{"formula": "monoclinic NiV", "sg": "P2_1/m, #11", "xc": "r2SCAN", "minimum first-shell distance around V [Å]": 2.441, "distance from V to its farthest first-shell neighbor [Å]": 2.768}
{"formula": "tetragonal GaMn2AgTe4", "sg": "I-42m, #121", "xc": "HISS", "theoretical smallest valence-to-conduction band gap at the same k-point [eV]": 2.558, "hole effective mass (harmonic mean over directions) [m₀]": 0.510, "G_Hill [GPa]": 15.70, "Young's modulus E in the Hill approximation [GPa]": 42.07, "largest single-site spin moment (m_max) [μ_B]": 4.659, "Poisson's ratio (Voigt–Reuss–Hill average)": 0.340}
{"formula": "Li3CoO4", "sg": "Cmmm", "xc": "LDA", "remark": "not the ground state", "E_form [eV/atom]": -1.83}
{"formula": "cubic YB6", "sg": "Pm-3m, #221", "xc": "PBEsol", "cell length a [Å]": 4.076, "calculated density [g cm⁻³]": 3.771, "mean NN distance [Å]": 1.817, "expt.": "a = 4.113 Å (cubic, CsCl type), density 3.72 g/cm³ (288 K)"}
{"formula": "tetragonal Pt4Ir", "sg": "I4/m, #87", "xc": "PBEsol", "average volume per atom [Å³ per atom]": 14.8}
{"formula": "rhombohedral Hg2Cd2Se3Te", "sg": "R3m, #160", "xc": "PET-OMAD-S (machine-learned potential)", "stiffness matrix element C44 [GPa]": 11.54, "Poisson's ratio (Voigt–Reuss–Hill average)": 0.370, "polycrystalline P-wave velocity [km s⁻¹]": 3.079, "polycrystalline transverse sound velocity [km s⁻¹]": 1.399, "elastic-constant Debye temperature TD [K]": 151.3}
{"formula": "ferroelectric NbLiO3", "sg": "R3c, #161", "case": "under biaxial strain of -0.5% in the (11-20) plane", "xc": "G0W0+BSE", "exciton binding energy (lowest direct state) [eV]": 0.684, "energy of the lowest optically active exciton [eV]": 5.198, "index of refraction at 589 nm (excitons included)": 2.277, "expt.": "unstrained NbLiO3 (R3c): refractive index 2.286 (single crystal, n0)"}
{"formula": "anticotunnite Li2S", "case": "under biaxial strain of -1.5% in the (100) plane", "xc": "PBEsol", "theoretical bandgap energy [eV]": 3.71}
{"formula": "WMnFeAl", "sg": "F-43m", "case": "+2% biaxial strain in the (001) plane", "xc": "HSE06", "average volume per atom [Å³ per atom]": 12.5}
{"formula": "trigonal AgYS2", "sg": "P-3m1, #164", "xc": "HSE06", "theoretical smallest valence-to-conduction band gap at the same k-point [eV]": 2.697, "hole effective mass (harmonic mean over directions) [m₀]": 0.422, "stiffness matrix element C11 [GPa]": 117.2, "stiffness matrix element C12 [GPa]": 45.80, "stiffness matrix element C13 [GPa]": 33.63, "stiffness matrix element C33 [GPa]": 109.6}
{"formula": "orthorhombic MnZr2B4", "sg": "Immm, #71", "xc": "PBEsol", "average volume per atom [Å³ per atom]": 10.7}
{"formula": "monoclinic Sn4SeS5", "sg": "Pm, #6", "xc": "optPBE-vdW", "average volume per atom [Å³ per atom]": 25.0}
{"formula": "CaFeMnP2", "sg": "I-4m2", "xc": "LDA", "remark": "doubtful: it includes the strain energy of another functional's geometry", "E_form [eV/atom]": -0.97}
{"formula": "trigonal MoWS3Se", "sg": "P3m1, #156", "xc": "DD-r²SCANH", "theoretical bandgap energy [eV]": 1.09}
{"formula": "tetragonal GaMo2", "sg": "I4/mmm, #139", "xc": "r2SCAN", "calculated density [g cm⁻³]": 9.480, "mean NN distance [Å]": 2.687, "cell length a [Å]": 3.250, "c-axis length [Å]": 8.678, "average nearest-neighbor distance at the 14-coordinate Ga site [Å]": 2.903}
{"formula": "CdHg3ZnTe5", "sg": "R3m", "xc": "SOGGA11", "theoretical bandgap energy [eV]": 0.45}
{"formula": "rhombohedral PtNi", "sg": "R-3m, #166", "case": "in the RuPt lattice", "xc": "LDA", "DOS within ~0.2 eV of EF [states/eV per atom]": 1.769, "Fermi-surface average of vF [10⁵ m/s]": 2.679, "spin polarization around the Fermi energy [%]": -66.63, "largest single-site spin moment (m_max) [μ_B]": 0.786, "expt.": "unstrained Ni0.5Pt0.5 (alloy, Fm-3m): ordered moment 0.28 μB (for Ni, magnetic diffuse neutron scattering)"}
{"formula": "triclinic ZnBeIBr3", "sg": "P1, #1", "xc": "TASK", "remark": "doubtful", "hole effective mass (harmonic mean over directions) [m₀]": 2.793}
{"formula": "trigonal AlBN2", "sg": "P3m1, #156", "xc": "CHGNet 0.3.0 (machine-learned potential)", "average volume per atom [Å³ per atom]": 8.2}
{"formula": "rhombohedral LiCsS", "sg": "R-3m, #166", "xc": "r2SCAN", "average volume per atom [Å³ per atom]": 30.7}
{"formula": "triclinic Zn2Ag4Si2Se3S5", "sg": "P1, #1", "xc": "PBEsol", "remark": "doubtful", "hole effective mass (harmonic mean over directions) [m₀]": 0.655}
{"formula": "tetragonal LiCsSe", "sg": "P4/nmm, #129", "xc": "rev-vdW-DF2", "remark": "doubtful", "electron band mass [m₀]": 0.63}
{"formula": "tetragonal AlPdYSi2", "sg": "I-4m2, #119", "xc": "PBEsol", "remark": "without LO-TO splitting", "highest-frequency Γ mode without LO–TO splitting [1/cm]": 481}
{"formula": "trigonal SnGeSi", "sg": "P3m1, #156", "case": "under biaxial strain of -2% in the (0001) plane", "xc": "HSE06", "theoretical smallest valence-to-conduction band gap at the same k-point [eV]": 0.299, "energy difference ΔE with respect to the unstrained lattice [meV/atom]": 10.23, "average in-plane stress (tensile positive) [GPa]": -3.315}